Within r2SCAN meta-GGA, NaPbAs (P6₃mc) is found to have a me* of 0.25 m_e.
Within r²SCAN+rVV10, β-SrCN₂ is found to have a me* of 0.58 m_e.
ScHS (P6̄m2) was studied in r²SCAN+D4, averaged at 300 K, where its average effective mass of holes equals 0.16 m_e.
Within r²SCAN+rVV10, CsIBr (I4/mmm) is found to have a net spin moment of 0.0 Bohr magnetons per atom.
Within r2SCAN meta-GGA, RbGeIO₆ (P312) is found to have a ΔHf of -1.1 eV per atom.
Na₂SrSbH (P4/mbm) was studied in HSE06 hybrid DFT, where its calculated bandgap energy equals 0.8 eV.
YBiXe2F6 (Fm-3m) was studied in HSE06 hybrid DFT, where its calculated bandgap energy equals 6.0 eV.
Within r²SCAN+rVV10, harmonic, Li2CdBr4 (Pmn21) is found to have a r2SCAN frequency of the lowest optical mode at Γ (negative values denote imaginary frequencies) of 32 1/cm, a highest Γ-point phonon frequency without LO-TO splitting (r2SCAN) of 350 1/cm, a lowest r2SCAN vibrational frequency among modes that double the unit cell (negative for an imaginary mode) of 22 1/cm, a most negative vibrational frequency with the r2SCAN meta-GGA (0 if all frequencies are real) of 0 1/cm, a maximum phonon frequency (r2SCAN) of 374 1/cm and an average phonon frequency ⟨ω⟩ calculated with r2SCAN of 156 1/cm.
A-type Pr₂O₃ was studied in r2SCAN meta-GGA, where its static dielectric constant κ equals 21. Experiment gives it a static permittivity of 14.9 (hexagonal, bulk value).
Within r²SCAN+rVV10, K₂Al₂As₂O₇ (P3) is found to have a V/N of 16 Å^3/atom.
Within r²SCAN+rVV10, Na₂Ba₄O (C222) is found to have a ΔHf of -0.8 eV per atom.
Within r²SCAN, for the best-conducting or the mean polarisation, Sc₂InC (P6₃/mmc) (remark: above a zero of ε1 at 2.76 eV that is too damped to count) is found to have a lowest plasmon energy for the most conductive or the average polarisation of 12.48 eV.
Within r2SCAN meta-GGA, Na₂Ta₂O₅F₂ (I4₁md) is found to have a ΔHf of -3.1 eV per atom.
Within HSE06 hybrid DFT, stannite-type Cu₂HgSiTe₄ is found to have a net spin moment of 0.0 Bohr magnetons per atom.
CsWF₇ (R3) was studied in r2SCAN meta-GGA, where its ΔHf equals -3.0 eV per atom.
Li₃Pd₂ (R3̄m) was studied in DFT (PBEsol), where its ΔHf equals -0.3 eV per atom.
Ti₂NbAu (P4₂/mmc) was studied in r²SCAN+rVV10, for the best-conducting or the mean polarisation, where its lowest plasmon energy for the most conductive or the average polarisation equals 14.83 eV.
Within r²SCAN+rVV10, SnS (Cmmm) is found to have a ΔHf of -0.4 eV per atom. As measured, SnS (Pnma) has a formation enthalpy of -100 kJ/mol, or -0.5182 eV/atom (298 K).
Within r2SCAN meta-GGA, ullmannite-type NiSbSe is found to have a V/N of 19 Å^3/atom. Experiment gives NiSbSe (P213) a volume of 18.79 Å³/atom (diffraction).
Bi(NH₂)Se (Immm) was studied in r²SCAN with independent particles and optB86b-vdW's gap, where absorption reaches 1 per μm, where its absorption onset (α = 1 μm⁻¹) equals 0.67 eV.
LaPaN₂Se (P3m1) was studied in r²SCAN+rVV10, where its net spin moment equals 0.0 Bohr magnetons per atom.
TeS₂ (C2) was studied in r²SCAN, averaged at 300 K, where its average effective mass of holes equals 0.69 m_e.
Within r2SCAN meta-GGA, Li3Y3PbBi2 (P-6m2) is found to have a V/N of 24 Å^3/atom.
Within r2SCAN meta-GGA, HfTa8 (I4/mmm) is found to have a V/N of 18 Å^3/atom.